LDA gives ScAuIn5 [P4/mmm] ([001] axis strained by -3%, remaining dimensions unchanged) a calculated band gap of 0.00 eV. evGW0@r2SCAN gives CsNaO8BrCl [R3m] a calculated smallest direct gap of 8.415 eV and a median energy of the optical transitions of 16.68 eV. HSE06 predicts that CdSn2Se2Te [Fmmm] has a calculated band gap of 0.00 eV. PBEsol gives Ti3NbSi2 [Cmcm] a density of states within about 0.4 eV of the Fermi level of 0.599 states/eV per atom and an energy relative to the Fmm2 order of -0.071 meV/atom. r2SCAN+D3(BJ) predicts that C20H24N4O10 [P-1] (remark: doubtful: the cell isn't fully relaxed) has a hole mass (harmonic mean over directions) of 4.184 m_e. PET-OMat-S (machine-learned potential) predicts that CsGaSe3 [Cc] has a volume of 36.4 Å³/atom. Experimentally, CsGaSe3 (P21/c) has a volume of 32.34 Å³/atom (diffraction). evGW0@r2SCAN gives Cd2Zn2SeTe3 [Amm2] a calculated band gap of 1.20 eV. r2SCAN predicts that PtCu3Al [Imm2] (+2.25% shear, axes [001] and [100]) has a density of states within about 0.2 eV of the Fermi level of 0.296 states/eV per atom, an energy relative to the unstrained cell of 1.044 meV/atom and a shear stress of 1.168 GPa. HSE06 gives Au6In2Sb [C2/m] a volume of 19.8 Å³/atom. r2SCAN predicts that ordered WSi1.5Ge0.5 [Amm2] (uniaxial strain ε = -1.2% along [100]) has a volume of 13.7 Å³/atom. LDA predicts that Pd3CuO [Pm-3m] has a calculated band gap of 0.00 eV. PET-OMat-S (machine-learned potential) gives V2Ir [I4/mmm] a bulk modulus of 228 GPa. OFR2 gives Y6CP2S3 [C2/m] (remark: doubtful: it includes the strain energy of another functional's geometry) a formation energy of -1.87 eV/atom. HSE06 gives LaPtSbO6 [P-31c] a formation energy of -1.88 eV/atom. HSE06+D3(BJ) predicts that C8H12O4 [P-1] (under 8 GPa pressure) (remark: without LO-TO splitting) has a highest zone-center phonon of 3666 cm-1. PBEsol gives SiO2 [Ia-3d] (biaxial ε_∥ = +1.5%, (111) plane) a static dielectric constant of 3.6. Experiment gives unstrained SiO2 (amorphous) a static permittivity of 3.78 (298 K). PBEsol predicts that Hf2CrMn3 [R-3m] (+1.2% biaxial strain in the (10-10) plane) has a density of states within about 0.2 eV of the Fermi level of 0.996 states/eV per atom, a spin polarisation near the Fermi level of 35.61 %, a largest spin moment on one atom of 0.948 μB, an energy relative to the unstrained cell of 3.544 meV/atom and a mean in-plane stress, positive in tension of 3.388 GPa. optB88-vdW gives BaCu6As2 [P4/mmm] (remark: doubtful: it includes the strain energy of another functional's geometry) a formation energy of -0.28 eV/atom. r2SCAN predicts that delafossite ScCuO2 [R-3m] (biaxial ε_∥ = +3%, (0001) plane) has an electron effective mass of 0.73 m_e. PET-OMat-S (machine-learned potential) gives NpB2Ge [R-3m] a volume of 16.0 Å³/atom. PBEsol predicts that MnRh2Cd4 [P4/mmm] has a formation energy of 0.07 eV/atom. PET-OMat-S (machine-learned potential) predicts that Mg2ScCd [I4/mmm] has a bulk modulus of 47 GPa. PET-MAD-S 1.6 (machine-learned potential) gives Ga6AlN3As4 [Imm2] a bulk modulus of 103 GPa. MACE-MPA-0 (machine-learned potential) predicts that TaCu3 [Pmmn] has a volume of 13.4 Å³/atom. PBEsol gives Fe3Ni2 [P4/mmm] a density of states within about 0.2 eV of the Fermi level of 0.719 states/eV per atom, a spin polarisation near the Fermi level of -9.27 % and a largest spin moment on one atom of 2.510 μB. Experiment gives Fe0.6Ni0.4 (alloy, Fm-3m) an ordered moment of 2.44 μB (polycrystal, for Fe, 298 K, disordered, neutron scattering). HSE06 predicts that CdGa4As4Se [Cm] (lattice parameters set to CdGa4P4Se values) has an electron effective mass of 0.09 m_e. r2SCAN predicts that kotulskite (PdTe) [P63/mmc] has an elastic constant C13 of 78.02 GPa, an elastic constant C33 of 150.1 GPa, an elastic constant C44 of 15.43 GPa, a Poisson's ratio (Hill average) of 0.414, a longitudinal speed of sound in a polycrystal of 3.826 km/s and a transverse speed of sound in a polycrystal of 1.466 km/s. r2SCAN gives Rh4Ni3 [Cm] a lattice constant a of 8.312 Å, a lattice constant b of 3.675 Å, a lattice constant c of 5.831 Å, a density of 11.06 g/cm³, a mean distance to the nearest neighbour of 2.561 Å and a β of the conventional cell of 97.89 °. PBEsol predicts that ordered Ta0.125Nb0.875 [I4/mmm] has a lowest optical phonon at the zone centre (negative if imaginary) of 100.1 cm⁻¹. r2SCAN predicts that IrCr2SbO8 [Cmmm] (uniaxial strain ε = -1.5% along [001]) (remark: doubtful) has a density of states within about 0.4 eV of the Fermi level of 0.211 states/eV per atom, a spin polarisation near the Fermi level of 85.96 %, a largest spin moment on one atom of 2.633 μB, an energy relative to the unstrained cell of 3.139 meV/atom and a uniaxial stress, positive in tension of -6.180 GPa. PBEsol gives Ba2AlTaO6 [Fm-3m] (remark: without LO-TO splitting) a highest zone-center phonon of 782 cm-1. r2SCAN predicts that LuGa2Al4P7 [Imm2] has an electron effective mass of 1.90 m_e.